We ran DFT-r2SCAN on GeSi5N8 (space group I-4) (+3% biaxial strain in the (100) plane) (remark: without LO-TO splitting) and found that its highest zone-center phonon frequency is 922 cm-1. When monoclinic WC3O8 (space group C2) is calculated with DFT-PBE, the formation energy is -0.95 eV/atom. When trigonal Fe8CuNi3 (space group P-3m1) is calculated with SevenNet-0 (machine-learned potential), the elastic constant C44 is 24.85 GPa, the Poisson's ratio (Hill average) is 0.371, the longitudinal speed of sound in a polycrystal is 3.784 km/s, the transverse speed of sound in a polycrystal is 1.713 km/s and the elastic Debye temperature is 253.9 K. When orthorhombic AlB5As6 (space group Amm2) is calculated with DFT (LDA) (remark: doubtful), the density of states within about 0.4 eV of the Fermi level is 0.068 states/eV per atom. We ran EAM (force field) on fluorite-type platinum dialuminide (space group Fm-3m) and found that its elastic constant C11 is 132.5 GPa, its elastic constant C12 is 112.3 GPa and its elastic constant C44 is -21.98 GPa. We ran DFT-PBEsol on a nanosheet of tantalum disulphide (TaS2) and found that its work function is 5.97 eV. We ran DFT (LDA) on monoclinic ordered CaSiS1.5Te1.5 (space group C2/m) (remark: doubtful) and found that its density of states within about 0.2 eV of the Fermi level is 0.335 states/eV per atom. When Mn2Co3Ni3 (space group P-4m2) is calculated with MACE-MPA-0 (machine-learned potential), the bulk modulus is 178 GPa. When monoclinic hafnium(IV) silicate (HfSiO4) (space group C2) (at 4 GPa) is calculated with optB88-vdW, the mean electron effective mass is 1.16 m_e. When FeCu3 (space group P4/mmm) (+2.4% biaxial strain in the (001) plane) is calculated with DFT-PBE (remark: doubtful: it includes the strain energy of another functional's geometry), the energy relative to the unstrained cell is -2.261 meV/atom. We ran PET-MAD-S 1.6 (machine-learned potential) on Al2B2N3P (space group P3m1) (remark: doubtful: it includes the strain energy of another functional's geometry) and found that its formation energy is -0.37 eV/atom. We ran PBE+D3(BJ) on tetragonal lead(IV) fluoride (PbF4) (space group I4/mmm) (at 2 GPa) (remark: doubtful) and found that its shortest distance from F to its first shell of neighbours is 1.982 Å. We ran PET-OMat-S (machine-learned potential) on Pt2PdSi (space group P21/m) and found that its shear modulus (Hill average) is 33.10 GPa and its Young's modulus (Hill average) is 92.47 GPa. When monoclinic HfTi2C3 (space group C2/m) (uniaxially strained by +2% along [100]) is calculated with DFT-PBE, the lattice constant a is 10.64 Å, the lattice constant b is 3.140 Å, the lattice constant c is 8.911 Å, the density is 7.684 g/cm³, the mean distance to the nearest neighbour is 2.194 Å and the shortest distance from Ti to its first shell of neighbours is 2.151 Å. We ran WC on rock-salt lanthanum monosulphide and found that its volume is 24.6 Å³/atom. Experimentally, it has a volume of 25.08 Å³/atom (diffraction). When NaCrSe2 (space group R-3m) is calculated with DFT-PBEsol, the largest spin moment on one atom is 2.794 μB. In experiments on NaCrSe2 (R-3m), the ordered moment is 2.3 μB (for Cr, neutron diffraction). When hexagonal Sr2Ag2CTe (space group P-6m2) is calculated with DFT-PBEsol (remark: doubtful), the density of states within about 0.2 eV of the Fermi level is 0.055 states/eV per atom. When C14 HfFe2 (space group P63/mmc) (at 10 GPa) is calculated with DFT-PBE, the theoretical band gap is 0.00 eV. When tetragonal Ti2Mo2CN (space group I-4m2) is calculated with DFT-PBE, the density of states within about 0.2 eV of the Fermi level is 0.804 states/eV per atom. We ran rigid-ion Morse (force field) on orthorhombic ordered Mg0.25Zn0.75O (space group Pmm2) (uniaxially strained by +0.8% along [100]) and found that its energy relative to the unstrained cell is 0.217 meV/atom and its uniaxial stress, positive in tension is 0.727 GPa. We ran rev-vdW-DF2 on Mo4SeTe7 (space group Pm) (+1.5% biaxial strain in the (001) plane) and found that its lattice constant a is 6.159 Å, its lattice constant b is 3.557 Å, its lattice constant c is 13.87 Å, its density is 7.408 g/cm³, its mean distance to the nearest neighbour is 2.695 Å and its shortest distance from Mo to its first shell of neighbours is 2.566 Å. When orthorhombic scandium orthoniobate (ScNbO4) (space group Cmmm) is calculated with DFT-HSE06, the theoretical smallest direct gap is 3.575 eV. As measured, ScNbO4 (monoclinic wolframite-type, P2/c) has a band gap of 4.8 eV (powder, UV-vis diffuse reflectance). We ran LAK on rhombohedral ordered Ge0.625Si0.375 (space group R3m) (remark: doubtful: it includes the strain energy of another functional's geometry) and found that its formation energy is 0.04 eV/atom. We ran DFT-r2SCAN on trigonal VTa (space group P-3m1) and found that its density of states within about 0.2 eV of the Fermi level is 1.460 states/eV per atom and its mean Fermi velocity is 2.499 10⁵ m/s. When A15 trimolybdenum silicide (space group Pm-3n) is calculated with DFT-PBE, the volume is 14.8 Å³/atom. Experiment gives it a volume of 14.58 Å³/atom (diffraction). We ran DFT-r2SCAN on hexagonal CrTi6C4Nb (space group P-6m2) and found that its density of states within about 0.4 eV of the Fermi level is 0.467 states/eV per atom, its spin polarisation near the Fermi level is 2.00 % and its largest spin moment on one atom is 3.289 μB. When rhombohedral NbAl5 (space group R-3c) is calculated with PET-OMat-S (machine-learned potential), the formation energy is -0.23 eV/atom. When a sheet of PtTe2 is calculated with MACE-MPA-0 (machine-learned potential) (remark: without LO-TO splitting), the highest zone-center phonon frequency is 166 cm-1. When orthorhombic ordered Sn0.5Ge0.25Si0.25O2 (space group Cmmm) (uniaxially strained by -0.75% along [010]) is calculated with SevenNet-l3i5+D3(BJ) (machine-learned potential), the energy relative to the unstrained cell is 0.777 meV/atom and the uniaxial stress, positive in tension is -3.196 GPa. We ran HSE06@PBE on ilmenite-type zinc tin trioxide and found that its theoretical band gap is 3.00 eV. As measured, ZnSnO3 (R-3) has an optical gap of 3.7 eV (at an unstated temperature, by optical absorption). When trigonal Ga4N2PAs (space group P3m1) (uniaxial [0001] strain of +2.25%, laterally clamped) is calculated with DFT-PBE, the mean distance to the nearest neighbour is 2.149 Å, the shortest distance from N to its first shell of neighbours is 1.996 Å and the longest distance from N to its first shell of neighbours is 2.152 Å. When hexagonal TiCo (space group P-6m2) is calculated with WC, the density of states within about 0.2 eV of the Fermi level is 1.346 states/eV per atom and the mean Fermi velocity is 2.250 10⁵ m/s.